Calculated properties

Calculations on SnP<sub>2</sub>S<sub>6</sub> in R3, No. 146 with B3LYP (remark: it relaxed far from the starting structure) yield an a of 6.207 angstrom and a unit-cell parameter c of 32.987 angstrom. Measurements on SnP2S6 (R3) find a = 5.999, c = 19.424 Å (layered rhombohedral R3, hexagonal setting).